Simulation summary

HSE06@PBE predicts that LiHTe (Pmc21, #26) (biaxial ε∥ = +1.5%, (100) plane) has a calculated minimum direct band gap of 2.752 eV.
DFT (PBEsol) predicts that SnPb4S2Te3 (I4mm, #107) (remark: doubtful: the gap is so narrow that the bands may be crossed or inverted) has a calculated minimum direct band gap of 0.051 eV.
HSE06 hybrid DFT predicts that rhombohedral KNbO3 (R3m) (-4.5% biaxial strain in the (11-20) plane) has a calculated minimum direct band gap of 4.539 eV, an energy difference ΔE with respect to the unstrained lattice of 48.79 meV atom⁻¹ and an average in-plane normal stress (+ tensile, − compressive) of -15.62 GPa.
evGW0@r2SCAN predicts that C16H4Cl4N4 (P-1, #2) (biaxial ε∥ = -0.5%, (010) plane) has a calculated minimum direct band gap of 3.350 eV.
GW (G0W0@PBEsol) predicts that PSnF7 (P-1, #2) has a calculated minimum direct band gap of 7.844 eV.
HSE06 hybrid DFT gives ordered Cd0.5Zn0.5Se (Pna21, #33) (in the unit cell of CdZnS2) a calculated minimum direct band gap of 2.406 eV. When unstrained Cd0.5Zn0.5Se (alloy, F-43m) is measured, the band gap is 2.1 eV (experimental value quoted from Adachi's 2009 compilation).
LC-ωPBE predicts that BaCaHf2O6 (P4/mmm, #123) has a calculated minimum direct band gap of 10.84 eV.
AM05 gives LuHf2NbO8 (I-4m2, #119) a calculated minimum direct band gap of 2.585 eV.
DFT-LDA predicts that Sn2ZnO2Cl2 (C2/m, #12) has a calculated minimum direct band gap of 2.318 eV.
GW (G0W0@PBE) gives CsSrH3 (Pm-3m, #221) (+2% [001] uniaxial strain, lateral dimensions fixed) a calculated minimum direct band gap of 4.901 eV.
HSE06 hybrid DFT predicts that Cd6S2SeTe3 (P3m1) (+2% uniaxial strain along [0001]) has a calculated minimum direct band gap of 0.866 eV, an energy difference ΔE with respect to the unstrained lattice of 2.135 meV atom⁻¹ and a σ_uniaxial (tensile > 0) of 1.224 GPa.
DFT (PBEsol) predicts that Ag4SnGeSe2Te4 (Cm) (remark: doubtful: the gap is so narrow that the bands may be crossed or inverted) has a calculated minimum direct band gap of 0.091 eV.